Heusler AlFe2Mn [Fm-3m], lead at the aluminum position, on 1 of 8 sublattice sites
functional: PBEsol
remark: not the ground state
lattice parameter a: 5.652 angstrom
mean distance between the dopant and its 8 nearest neighbours: 2.542 angstrom
relative change in volume per atom: 2.819 %

SnSi4C3Ge2 [P3m1]
functional: r2SCAN
lattice parameter a: 3.485 angstrom
c: 14.68 angstrom

yttrium disilicide [P6/mmm]
functional: r2SCAN
lattice parameter a: 4.081 angstrom
c: 3.984 angstrom
observed: a = 3.85, c = 4.14 Å (diffraction)

AgPd2V [P4/mmm]
functional: r2SCAN
lattice parameter a: 2.781 angstrom
c: 7.747 angstrom
density: 10.30 g/cm3
average nearest-neighbor distance ⟨dNN⟩: 2.675 angstrom
shortest nearest-neighbor distance: 2.640 angstrom

FeCo2Si [Fm-3m], chromium at the iron position, on 1 of 8 sublattice sites
functional: PBEsol
lattice parameter a: 5.557 angstrom
mean distance between the dopant and its 8 nearest neighbours: 2.439 angstrom
relative change in volume per atom: 0.365 %

In7P6As [R3m]
functional: r2SCAN
lattice parameter a: 4.196 angstrom
c: 71.96 angstrom

EuSnF7 [P21]
functional: PBEsol
lattice parameter a: 6.047 angstrom
cell parameter along the b axis: 5.805 angstrom
c: 8.265 angstrom
density: 4.737 g/cm3
average nearest-neighbor distance ⟨dNN⟩: 2.026 angstrom
interaxial angle β in the conventional cell: 102.7 degrees

Zn2Hg3Se5 [Cm], cadmium at the mercury position (site 2 of 3), on 1 of 9 sublattice sites
functional: r2SCAN
lattice parameter a: 7.284 angstrom
cell parameter along the b axis: 4.206 angstrom
c: 17.57 angstrom
mean distance between the dopant and its 4 nearest neighbours: 2.627 angstrom
relative change in volume per atom: -0.266 %

MnScGe [P4/nmm], chromium at the manganese position, on 1 of 8 sublattice sites
functional: PBEsol
remark: doubtful
lattice parameter a: 3.769 angstrom
c: 6.771 angstrom
mean distance between the dopant and its 12 nearest neighbours: 2.697 angstrom
relative change in volume per atom: -0.122 %

Mn2BaC2 [I4/mmm]
functional: PBEsol
lattice parameter a: 3.561 angstrom
c: 11.19 angstrom
density: 6.347 g/cm3
average nearest-neighbor distance ⟨dNN⟩: 2.189 angstrom
shortest nearest-neighbor distance: 1.919 angstrom

Nb2Cr3Fe [R-3m], Sc substituting for Nb, 1 in 8
functional: r2SCAN
lattice parameter a: 4.813 angstrom
c: 12.39 angstrom
mean distance between the dopant and its 16 nearest neighbours: 2.912 angstrom
relative change in volume per atom: 0.517 %

CoIrSrO6 [P312]
functional: PBEsol
lattice parameter a: 5.050 angstrom
c: 5.222 angstrom
density: 6.259 g/cm3
average nearest-neighbor distance ⟨dNN⟩: 1.927 angstrom
shortest nearest-neighbor distance: 1.846 angstrom

PtPd6Ag [P4/mmm]
functional: r2SCAN
lattice parameter a: 3.930 angstrom
c: 7.875 angstrom

TaRe3S4Te4 [R3m], V substituting for Ta, 1 in 4
functional: r2SCAN
lattice parameter a: 7.087 angstrom
c: 18.37 angstrom
mean distance between the dopant and its 3 nearest neighbours: 2.252 angstrom
relative change in volume per atom: -0.694 %

Sn3Au2Pd [R-3c]
functional: r2SCAN
lattice parameter a: 7.341 angstrom
c: 16.85 angstrom

Zr3GeO8 [I-42m], rhenium at the zirconium position (4-fold site), on 1 of 12 sublattice sites
functional: HSE06
lattice parameter a: 4.989 angstrom
c: 10.43 angstrom
mean distance between the dopant and its 4 nearest neighbours: 1.961 angstrom
relative change in volume per atom: -0.749 %

Cs4HClBr2 [P2/m], iodine at the chlorine position, on 1 of 4 sublattice sites
functional: r2SCAN
lattice parameter a: 8.716 angstrom
cell parameter along the b axis: 5.027 angstrom
c: 8.737 angstrom
mean distance between the dopant and its 6 nearest neighbours: 3.703 angstrom
relative change in volume per atom: 2.962 %

PdGeS2Se [C2/m]
functional: r2SCAN+rVV10
lattice parameter a: 14.32 angstrom
cell parameter along the b axis: 3.502 angstrom
c: 9.364 angstrom

ZnKP [P6_3/mmc], tin at the phosphorus position, on 1 of 8 sublattice sites
functional: r2SCAN
lattice parameter a: 4.108 angstrom
c: 10.34 angstrom
mean distance between the dopant and its 3 nearest neighbours: 2.537 angstrom
relative change in volume per atom: 4.288 %

InAl2B2As5 [P1]
functional: r2SCAN
lattice parameter a: 3.788 angstrom
cell parameter along the b axis: 5.380 angstrom
c: 10.26 angstrom

InGeTe2 [R-3m]
functional: r2SCAN
lattice parameter a: 4.307 angstrom
c: 21.16 angstrom
density: 6.487 g/cm3
average nearest-neighbor distance ⟨dNN⟩: 3.024 angstrom
shortest nearest-neighbor distance: 3.000 angstrom

Pd5Ge [C2/m], silver at the palladium position (next to 2 Ge and 9 Pd), on 1 of 30 sublattice sites
functional: r2SCAN
lattice parameter a: 5.531 angstrom
cell parameter along the b axis: 7.738 angstrom
c: 8.501 angstrom
mean distance between the dopant and its 11 nearest neighbours: 2.812 angstrom
relative change in volume per atom: 0.544 %

AlPdCoSc [F-43m]
functional: r2SCAN
lattice parameter a: 6.204 angstrom

CuAg2Co [P3m1], cadmium at the copper position (next to 3 Ag, 3 Co and 6 Cu), 8.33% Cd-doped
functional: r2SCAN
lattice parameter a: 2.753 angstrom
c: 26.67 angstrom
relative change in volume per atom: 1.336 %